Compound; Symmetry; Case; Theory; Remark; Result; measured
HfZr5N6; C2/m; -; PET-OMAD-S (machine-learned potential); -; formation energy -1.97 eV per atom; -
NbTi3Al4; P4/mmm; -; PET-OMAD-S (machine-learned potential); -; lowest optical phonon at the zone centre (negative if imaginary) 162.4 cm⁻¹; -
h-ScN; P6_3/mmc; -; DFT (PBE); -; elastic Debye temperature 615.0 K; ScN (Fm-3m): Debye temperature 721 K
TiYAl2O6; P4/mmm; -; MACE-MPA-0 (machine-learned potential); without LO-TO splitting; highest zone-center phonon 854 cm⁻¹; -
hcp Si; P63/mmc; -; rev-vdW-DF2; -; volume 14.7 Å³ per atom; Si (Fd-3m): volume 20.02 Å³/atom (300 K, diffraction)
W2Ta; Fmmm; -; PET-MAD-S 1.6 (machine-learned potential); -; volume 16.5 Å³ per atom; -
Sn2GeSi; Pmm2; -0.75% biaxial strain in the (100) plane; DFT (PBEsol); -; volume 27.3 Å³ per atom; -
TiMoN2; P3m1; -; SevenNet-l3i5 (machine-learned potential); -; "shear modulus (Hill average) 111.2 GPa; Young's modulus (Hill average) 291.9 GPa; elastic constant C11 436.7 GPa; elastic constant C12 195.0 GPa; elastic constant C13 128.6 GPa; elastic constant C33 564.1 GPa"; -
Cr2FeRuN; P4/mmm; +1% biaxial strain in the (110) plane; DFT (PBEsol); -; volume 10.5 Å³ per atom; -
ilmenite AgSbO3; R-3; -; r2SCAN meta-GGA; -; volume 13.8 Å³ per atom; AgSbO3 (Fd-3m): volume 13.44 Å³/atom (298 K, diffraction)
LaRu2As2; I4/mmm; -; DFT (PBE); -; density of states within about 0.2 eV of the Fermi level 0.530 states/eV per atom; -
rhombohedral BaTiO3; R3m; -; HSE06 hybrid DFT; -; computed smallest direct gap 4.466 eV; BaTiO3 (tetragonal, P4mm): smallest direct gap 3.13 eV (single crystal, 298 K, from k^2 extrapolation, optical absorption edge)
HfZrSnSe6; P3m1; -; optB88-vdW; doubtful: it includes the strain energy of another functional's geometry; formation energy -1.04 eV per atom; -
rock-salt InN; Fm-3m; -; DFT (PBE); -; "density of states at the Fermi level 0.013 states/eV per atom; shear modulus (Hill average) 95.22 GPa; Young's modulus (Hill average) 238.2 GPa; elastic constant C11 251.8 GPa; elastic constant C12 113.1 GPa; elastic constant C44 117.8 GPa"; -
BaS; Fm-3m; on the lattice of PbS; AM05; -; computed smallest direct gap 1.603 eV; unstrained BaS (NaCl structure, Fm-3m): smallest direct gap 3.94 eV (2 K, at X)
Cs2HgTe; Fm-3m; -; vdW-DF-C09; -; "shear modulus (Hill average) 9.46 GPa; Young's modulus (Hill average) 24.72 GPa; elastic constant C11 25.51 GPa; elastic constant C12 19.18 GPa; elastic constant C44 18.89 GPa"; -
GaAlNP; Pmm2; +0.5% uniaxial strain along [100]; MACE-MPA-0 (machine-learned potential); -; "energy relative to the unstrained cell 0.143 meV/atom; uniaxial stress, positive in tension 0.594 GPa"; -
NaCaHfNbO6; F-43m; -; HSE06 hybrid DFT; -; computed smallest direct gap 3.948 eV; -
Hf3GeSi2N8; Pm; -; HSE06@PBE; -; computed smallest direct gap 3.309 eV; -
TiGe2O6; C222; on the lattice of TiSi2O6; SCAN; -; computed band gap 4.88 eV; -
LiPS3; C2/m; +1% uniaxial strain along [010]; HSE06@PBE; -; computed band gap 2.85 eV; -
PtS2; P-3m1; -; vdW-DF-cx; -; elastic constant C44 49.86 GPa; -
CaAl2SnO6; R32; at 7.5 GPa; SevenNet-0 (machine-learned potential); -; volume 9.8 Å³ per atom; -
BaPbSn2O6; P4/mmm; -; PBE0@PBE; -; computed smallest direct gap 3.766 eV; -
zinc-blende SiGe; -; -; DFT (PBE); -; computed band gap 0.61 eV; Si0.5Ge0.5 (alloy, amorphous): optical gap 1.45 eV (film, hydrogenated a-Si,Ge:H, about 50 at.% Ge, glow discharge, Tauc plot)
zinc-blende GaSb; F-43m; +2% uniaxial strain along [110]; DFT-LDA; -; volume 27.8 Å³ per atom; -
NbSSe; P-3m1; -; GFN1-xTB (tight binding); -; volume 17.0 Å³ per atom; -
MnNiF4; Cmmm; -0.8% uniaxial strain along [100]; DFT (PBEsol); -; "longest distance from Ni to its first shell of neighbours 2.033 Å; mean transverse strain 0.160 %"; -
W3VS8; Imm2; -; GFN1-xTB (tight binding); -; density of states within about 0.4 eV of the Fermi level 0.382 states/eV per atom; -
Y2Ga3AlN6; P3m1; -; PET-OMat-S (machine-learned potential); -; lowest optical phonon at the zone centre (negative if imaginary) -152.5 cm⁻¹; -
MnP-type NiSi; Pnma; +1.2% biaxial strain in the (001) plane; MACE-MPA-0 (machine-learned potential); -; volume 12.2 Å³ per atom; unstrained NiSi (Pnma): volume 12.09 Å³/atom (diffraction)
PbCaTi2O6; I-42m; -; MACE-MPA-0 (machine-learned potential); -; volume 12.1 Å³ per atom; -